First-principles data

Compound; Symmetry; Case; Method; Remark; Result; experimental value
YAlN2 (yttrium aluminum nitride); C2/m; -; PET-OMAD-S (machine-learned potential); -; heat of formation -1.43 eV per atom; -
NbW3S8; Pmm2; -; r2SCAN+D3(BJ); -; longest S–neighbour distance in the first coordination sphere 2.456 Å; -
body-centered cubic ruthenium; -; -; PBEsol; doubtful: the cell is unstable against strain in DFT; "c11 64.30 GPa; c12 442.6 GPa; c44 191.5 GPa"; -
ZrIrSi2 (zirconium iridium silicide); Pmn21; -; PBE; -; heat of formation -0.72 eV per atom; -
2H-germanium; -; ε = +1% along [11-20], all other strain components zero; LDA; -; lowest ω_opt(Γ) (< 0 if imaginary) 53.53 cm^-1; -
Ga3P2N; Cmc21; -; PBEsol; -; V/N 16.7 Å3/atom; -
cubic SrTiO3; Pm-3m; at 4 GPa; TPSS; -; theoretical band gap 2.14 eV; SrTiO3 (perovskite, Pm-3m) at ambient pressure: band gap 3.25 eV (ellipsometry)
tetrataenite (NiFe); -; -; PBEsol; -; "average DOS within approximately ±0.2 eV of the Fermi level 0.627 states/eV per atom; mean magnitude of the group velocity on the Fermi surface 4.502 10⁵ m/s; spin polarization around the Fermi energy -33.62 %; largest on-site spin moment 2.564 μB"; Fe0.5Ni0.5 (alloy, Fm-3m): ordered moment 2.6 μB (for Fe, neutron diffraction and magnetometry)